Calculated properties

* Pd2Cu2Sn in C2/m: MACE-MPA-0 (machine-learned potential) modulus of rigidity (Hill average) 27.60 GPa, isotropic Young's modulus in the Voigt–Reuss–Hill (VRH) scheme 76.84 GPa, Voigt-Reuss-Hill Poisson ratio ν_VRH 0.392, isotropic aggregate VP 3.939 km s⁻¹, S-wave velocity of the polycrystalline material 1.660 km s⁻¹, Debye temperature from elastic constants 225.6 K
* BiAlO3, slab model of the (100) surface, slab thickness of about 8 Å, indexed in the ordered cell, Bi atoms nearest the surface replaced with Y: hybrid DFT (HSE06) CBM depth below vacuum 2.8 eV
* (110)-oriented ScZrNi2 surface in Fm-3m, 6.7 Å thin film: GAM vacuum work function 3.5 eV
* Rh2Pd13 in P-1: DFT (r2SCAN) lattice parameter a 4.780 Å, b-axis length 6.168 Å, c 8.277 Å, volumetric mass density 11.83 g/cc, average nearest-neighbor distance 2.731 Å, minimum atomic pair distance r_min 2.686 Å
* ZnAlSbTe in R3m: hybrid DFT (HSE06) calculated Eg 2.0 eV
* PbPo in Fm-3m, (110) surface, 11.6 Å film: PET-MAD-S 1.6 (machine-learned potential) surface energy γ 0.3 J m⁻²
* Sr2LaAg6 in P6/mmm, (10-10) surface, 21.3 Å film: HISS (remark: doubtful) mean density of states in a window of roughly ±0.2 eV centred on EF 0.418 states/eV per atom
* (001)-oriented Au6Ag5Cu surface in Immm, 6.1 Å thin film: HSE12s (remark: doubtful) mean density of states in a window of roughly ±0.2 eV centred on EF 0.321 states/eV per atom
* Mg4La6BC in C2/m: mBEEF (remark: doubtful: the average over energy may be far from the value at the Fermi level itself, and can even change the other way) mean density of states in a window of roughly ±0.4 eV centred on EF 0.873 states/eV per atom
* (100)-oriented Cd5OS4 surface in I-4m2, 6.1 Å thin film: HISS (remark: doubtful: the cells may differ in a second way, such as a distortion that only some of them made, so their differences needn't come from the stated change) CBM depth below vacuum 4.0 eV
* HfPdSi2 in Pmc2_1: DFT (r2SCAN) mean density of states in a window of roughly ±0.2 eV centred on EF 0.463 states/eV per atom
* WMo3S6Se2 in Imm2, neutral interstitial hydrogen atom, 24-atom host supercell: HSEsol calculated gap between the highest occupied and lowest unoccupied levels 0.000 eV
* Rb2Au2SeTe in Amm2: hybrid DFT (HSE06) lattice parameter a 7.385 Å, b-axis length 7.149 Å, c 8.528 Å, volumetric mass density 5.690 g/cc, average nearest-neighbor distance 2.844 Å, minimum atomic pair distance r_min 2.436 Å
* NbAu2 in I4/mmm: rVV10+SOC cell volume per atom 18 Å³ per atom; vs experiment: NbAu2 (P6/mmm): volume = 16.89 Å³/atom (diffraction)
* (001)-oriented Ti2MoGe6 surface in C222, 20.1 Å thin film: hybrid DFT (HSE06) (remark: doubtful: it includes the strain energy of another functional's geometry) surface energy γ 1.7 J m⁻²
* Ba3MnN3 in P6_3/m, strontium replacing barium, substitution level 1/12: DFT (PBEsol) (remark: doubtful) total magnetization of the cell 3.618 μB
* (11-20)-oriented CaYS2 surface in P6_3/mmc, 9.7 Å thin film: r2SCAN+D3(BJ)-ATM mean density of states in a window of roughly ±0.2 eV centred on EF 0.591 states/eV per atom
* B2 VRu, lead replacing ruthenium, substitution level 1/16: DFT (PBEsol) ΔE_sub 2.9 eV
* La5RuTe4 in I4/m, (001) surface, 6.4 Å film: DFT (r2SCAN) vacuum work function 3.1 eV
* (100)-oriented Li2CdSiS4 surface in I-4, 8.4 Å thin film: PET-OMAD-S+D3(BJ) (machine-learned potential) surface energy γ 0.8 J m⁻²
* Ba2OsBiO6 in R-3, chlorine replacing oxygen, substitution level 1/18: DFT (r2SCAN) (remark: not the ground state) ΔE_sub 2.1 eV
* Ag3In2Sn2 in C2/m: DFT (PBEsol) formation energy per atom 0.0 eV atom⁻¹
* Pt3Pd4Au in C2/m, neutral antisite gold on the palladium sublattice (next to 3 Au, 4 Pd and 5 Pt), 32-atom supercell, elemental reference states: SevenNet-0 (machine-learned potential) formation energy 0.1 eV
* hcp Ag in P63/mmc, In substituting for Ag, 1 in 36: DFT (r2SCAN) (remark: doubtful: it includes the strain energy of another functional's geometry) ΔE_sub -0.5 eV